compound; space group; system; functional; remark; result; lab value
In2Ga4AsSb5; Pm; neutral vacant Ga site (Va_Ga) (site 2 of 4), 24-atom cell; r²SCAN; -; "average nearest-neighbor outward relaxation at the defect site -0.184 angstrom; largest displacement of a host atom 0.308 angstrom"; -
FeNi2Br6; C2/m; -; PET-OMat-S (machine-learned potential); doubtful: it includes the strain energy of another functional's geometry; heat of formation -0.53 eV/atom; -
TaNbN2(11-20) surface; P-6m2; 10.3 Å film; GGA-PBE; -; vacuum work function 3.94 eV; -
Li2MgBi; P4/mmm; -; GGA-PBE; -; "c33 55.47 GPa; c44 21.41 GPa; ν (Hill average) 0.180; polycrystalline longitudinal elastic wave velocity vl 3.665 km/s; aggregate shear-wave velocity VS 2.289 km/s; θD^el 270.9 K"; -
ScInN2(11-20) surface; P3m1; 7.1 Å film; GGA-PBE; -; IP 4.59 eV; -
ditantalum silicide (Ta2Si); I4/mcm; Ni dopant on a Si site (Ni_Si), 1 in 8; GGA-PBE; -; D(E) averaged from about 0.4 eV below to about 0.4 eV above EF 0.558 states/eV per atom; -
CoAgCu(110) surface; I4mm; 5.5 Å film; PW91; -; vacuum work function 4.30 eV; -
calcium magnesium silicide (CaMgSi); Pnma; neutral Mg antisite on the Si site (Mg_Si), 24-atom cell, from the pure elements; DFT-LDA; doubtful: it includes the strain energy of another functional's geometry; E_f 2.06 eV; -
rhombohedral bismuth selenide; R-3m; Cl dopant on a Se site (Cl_Se) (6-fold site), 8.33% Cl; PBE+D3(BJ); -; "unit-cell edge length a 4.191 angstrom; length of lattice vector c 28.12 angstrom; average bond length at the dopant site (6 nearest neighbors) 3.118 angstrom; change in cell volume per atom 1.108 %"; -
Al3PAs2; P3m1; (11-20) surface, 4.0 Å film; r2SCAN+D3(BJ); -; E_vac − E_CBM 3.68 eV; -
Hf4PtS8TeSe; -; 2D slab; r2SCAN+rVV10; -; IP 5.31 eV; -
lautite (CuAsS); -; -; r²SCAN; doubtful: it includes the strain energy of another functional's geometry; heat of formation -0.25 eV/atom; formation enthalpy = -64.3 kJ/mol (at 298 K, by electromotive force measurements)
WMo(010) surface; Imma; 8.9 Å film; PET-OMat-S (machine-learned potential); -; surface energy 3.00 J/m²; -
BeCd4Se2Te3(010) surface; Cm; 6.5 Å film; GGA-PBEsol; -; E_vac − E_CBM 3.84 eV; -
MnP-type PdSi; Pnma; (010) surface, 3.4 Å film; r²SCAN; doubtful: it includes the strain energy of another functional's geometry; surface energy 1.42 J/m²; -
HfSn3O8; C222; N dopant on an O site (N_O) (site 3 of 3), 12.5% N; r²SCAN; doubtful; largest local spin magnetic moment μ_spin 0.630 μ_B; -
trirutile-type magnesium tantalate(001) surface; -; 13.8 Å film; GGA-PBEsol; -; IP 7.43 eV; -
CoFe(110) surface; Pm-3m; 8.0 Å film; GGA-PBEsol; -; magnetic moment per atom 2.22 μ_B/atom; -
Li4Zn4As3P; P-43m; Te dopant on an As site (Te_As), 1 in 6; PBE+D3; -; "theoretical widest DOS gap near the Fermi level EF 0.444 eV; theoretical E_LUMO − E_HOMO 0.000 eV"; -
Sn2SSe(100) surface; Pmn21; 8.2 Å film; MACE-MPA-0 (machine-learned potential); -; surface energy 0.28 J/m²; -
TaTi3Si4; Pmmm; neutral Si antisite on the Ti site (Si_Ti) (site 2 of 3), 32-atom cell, from the pure elements; GGA-PBE; -; E_f 1.36 eV; -
Hf2GeSiO8; I-4; neutral vacant O site (Va_O) (next to 1 Ge), 24-atom cell; HSE06@PBE; -; "theoretical widest DOS gap near the Fermi level EF 4.440 eV; theoretical E_LUMO − E_HOMO 4.440 eV"; -
Al3Ni2(10-11) surface; R-3m; 7.1 Å film; GGA-PBEsol; -; D(E) averaged from about 0.2 eV below to about 0.2 eV above EF 0.608 states/eV per atom; -
InGaSe2; R3m; 2D slab, 2 layers; r²SCAN; doubtful; E_vac − E_CBM 4.64 eV; -
WMoSe2Te2; P3m1; As substituting for Se (next to 3 Mo), 1 in 8; GGA-PBEsol; doubtful: it includes the strain energy of another functional's geometry; substitution energy 1.25 eV; -
CsTlSnCl6; F-43m; -; r²SCAN; doubtful: it includes the strain energy of another functional's geometry; mixing energy relative to Tl2SnCl6 and Cs2SnCl6 in the Fm-3m structure 6.024 meV atom⁻¹; -
NaI; Fm-3m; (110) surface, 6.8 Å film; HSEsol; -; E_vac − E_CBM 2.21 eV; NaI (Fm-3m): electron affinity = 1.5 eV
MnP-type platinum silicide(010) surface; -; 5.4 Å film; PET-OMat-S (machine-learned potential); -; surface energy 1.37 J/m²; -
Cu2InAlO4(010) surface; C2/m; 7.7 Å film; GGA-PBE; -; E_vac − E_CBM 4.37 eV; -
TaMoSe4; Cm; -; GGA-PBEsol; doubtful: it includes the strain energy of another functional's geometry; heat of formation -0.77 eV/atom; -
LiWO3; R-3c; -; RPBE; -; D(E) averaged from about 0.4 eV below to about 0.4 eV above EF 0.278 states/eV per atom; -
Bi2Se2Te; -; 2D slab; GGA-PBE; -; "unit-cell edge length a 4.269 angstrom; average nearest-neighbour interatomic distance 2.965 angstrom; distance between the outermost atomic planes 7.296 angstrom; mean interatomic distance between bismuth and its 6 nearest neighbouring atoms 3.077 angstrom"; -